First-principles data

According to DD-RSH-CAM, a neutral K-site vacancy (V_K) in KBOC (space group No. 160) (60-atom host supercell) has a calculated widest band gap in the vicinity of the Fermi level of 7.681 eV and a largest single-site spin moment (m_max) of 0.576 μ_B.
According to B1WC, neutral antisite Zn on the Ga sublattice (Zn_Ga) (next to 2 N) in Zn3Ga2Si3N8 (space group No. 35) (32-atom host supercell) (remark: doubtful) has a calculated widest band gap in the vicinity of the Fermi level of 0.804 eV, a total magnetization of the cell of 0.500 μ_B and a largest single-site spin moment (m_max) of 0.179 μ_B.
In the lab, MoS1.5Se0.5 (alloy, P63/mmc) shows an optical gap of 1.79 eV (1 layer, photoluminescence). At the HSE06+D3(BJ) level, a neutral Se-site vacancy (V_Se) (site 1 of 2) in ordered MoS1.5Se0.5 (space group No. 160) (36-atom host supercell) shows a calculated widest band gap in the vicinity of the Fermi level of 0.720 eV and a calculated HOMO-LUMO energy gap ΔEHL of 0.720 eV.
At the r²SCANh level, HfGeSiN4 (space group No. 8) shows a calculated widest band gap in the vicinity of the Fermi level of 3.092 eV and a calculated HOMO-LUMO energy gap ΔEHL of 3.092 eV.
According to r²SCANh, CuZnP2O7 (space group C2) (remark: doubtful) has a calculated widest band gap in the vicinity of the Fermi level of 2.703 eV.
At the HSE06 hybrid DFT level, Sb substituting for Sn in MgCd3Sn2O8 (space group Imm2) (1 in 4) shows a calculated widest band gap in the vicinity of the Fermi level of 1.845 eV and a calculated HOMO-LUMO energy gap ΔEHL of 0.000 eV.
At the PBEsol+D3(BJ) level, a Sn-on-Ga substitution (Sn_Ga) (next to 1 As and 3 P) in InGa3P3As (space group No. 38) (1/12 substitution) shows a calculated widest band gap in the vicinity of the Fermi level of 0.641 eV and a calculated HOMO-LUMO energy gap ΔEHL of 0.000 eV.
Measurements on In0.5Al0.5N (alloy, wurtzite, P63mc) find an optical gap of 2.56 eV (film, sputtered on sapphire, degenerate n-type 10^20-10^21 cm-3, Burstein-Moss shifted). According to GW (G0W0 from HSE06), ordered In0.5Al0.5N (space group No. 8) has a calculated widest band gap in the vicinity of the Fermi level of 2.808 eV and a calculated HOMO-LUMO energy gap ΔEHL of 2.808 eV.
At the DD-RSH-CAM level, an In-on-Ge substitution (In_Ge) in Y2GeMoO8 (space group No. 82) (1/4 substitution) shows a calculated widest band gap in the vicinity of the Fermi level of 3.368 eV, a calculated HOMO-LUMO energy gap ΔEHL of 0.000 eV, a total magnetization of the cell of 1 μ_B and a largest single-site spin moment (m_max) of 0.182 μ_B.
According to DFT-LDA, a Tl-on-In substitution (Tl_In) in InPS3Se (space group No. 1) (25% Tl doping) has a calculated widest band gap in the vicinity of the Fermi level of 1.336 eV and a calculated HOMO-LUMO energy gap ΔEHL of 1.336 eV.
According to HSE06+D3(BJ), a Hg-on-Zn substitution (Hg_Zn) in β-zinc oxalate (1/6 substitution) has a calculated widest band gap in the vicinity of the Fermi level of 4.821 eV and a calculated HOMO-LUMO energy gap ΔEHL of 4.821 eV.
At the optPBE-vdW level, a C-on-Si substitution (C_Si) in gamma-nickel orthosilicate (1/4 substitution) shows a calculated widest band gap in the vicinity of the Fermi level of 0.674 eV and a calculated HOMO-LUMO energy gap ΔEHL of 0.674 eV.
According to GW (G0W0 from r²SCAN), ordered Rb0.5Li0.5Cl (space group No. 63) has a calculated widest band gap in the vicinity of the Fermi level of 8.130 eV and a calculated HOMO-LUMO energy gap ΔEHL of 8.130 eV.
According to r2SCAN meta-GGA, a Si-on-As substitution (Si_As) in Sr2SbSnAs (space group No. 2) (1/6 substitution) has a calculated widest band gap in the vicinity of the Fermi level of 0.214 eV and a calculated HOMO-LUMO energy gap ΔEHL of 0.214 eV.
At the B3PW91 level, ScAlN2 (space group P3m1) shows a calculated widest band gap in the vicinity of the Fermi level of 4.688 eV and a calculated HOMO-LUMO energy gap ΔEHL of 4.688 eV.
At the HSE06 hybrid DFT level, CdGa6N2P5 (space group C2) (middle pair) shows a calculated widest band gap in the vicinity of the Fermi level of 0.223 eV and a calculated HOMO-LUMO energy gap ΔEHL of 0.000 eV.
According to r2SCAN meta-GGA, Si substituting for Al (site 2 of 2) in Ga2Al3P5 (space group C2) (1 in 9) has a calculated widest band gap in the vicinity of the Fermi level of 1.806 eV and a calculated HOMO-LUMO energy gap ΔEHL of 0.000 eV.
When undoped Sr2SnO4 (Cmce) is measured, the optical gap is 4.6 eV (roughly, at an unstated temperature, by optical absorption). According to HSE06 hybrid DFT, a Bi-on-Sn substitution (Bi_Sn) in strontium orthostannate (space group No. 138) (1/4 substitution) has a calculated widest band gap in the vicinity of the Fermi level of 1.783 eV and a calculated HOMO-LUMO energy gap ΔEHL of 0.000 eV.
Measurements on GeBi4Te7 (P-3m1) find a band gap of 0.21 eV (electrical resistivity). According to HSE06 hybrid DFT, GeBi4Te7 (space group P-3m1) has a calculated widest band gap in the vicinity of the Fermi level of 0.902 eV and a calculated HOMO-LUMO energy gap ΔEHL of 0.902 eV.
At the r2SCAN meta-GGA level, Pb5S2Se2Te (space group Cm) shows a calculated widest band gap in the vicinity of the Fermi level of 0.775 eV and a calculated HOMO-LUMO energy gap ΔEHL of 0.775 eV.
At the HSE06 hybrid DFT level, a neutral C-site vacancy (V_C) (5-fold site) in ordered Cs0.5Na0.5C (space group No. 57) (32-atom host supercell) (remark: doubtful: a label or description may not fit the structure that was computed) shows a calculated widest band gap in the vicinity of the Fermi level of 1.682 eV, a calculated HOMO-LUMO energy gap ΔEHL of 1.682 eV and a total magnetization of the cell of 2 μ_B.
At the HSEsol level, HgGa2S2Se2 (space group No. 5) shows a calculated widest band gap in the vicinity of the Fermi level of 2.154 eV and a calculated HOMO-LUMO energy gap ΔEHL of 2.154 eV.
According to DD-RSH-CAM, a P-on-N substitution (P_N) (site 2 of 2) in Y5ScN6 (space group No. 12) (1/24 substitution) has a calculated widest band gap in the vicinity of the Fermi level of 0.938 eV and a calculated HOMO-LUMO energy gap ΔEHL of 0.938 eV.
According to HSE06 hybrid DFT, a neutral Ga vacancy (site 1 of 3) in InGa3Al3N7 (space group R3m) (42-atom cell) has a calculated widest band gap in the vicinity of the Fermi level of 1.050 eV, a calculated HOMO-LUMO energy gap ΔEHL of 0.511 eV, a total magnetization of the cell of 3 μ_B and a largest single-site spin moment (m_max) of 0.626 μ_B.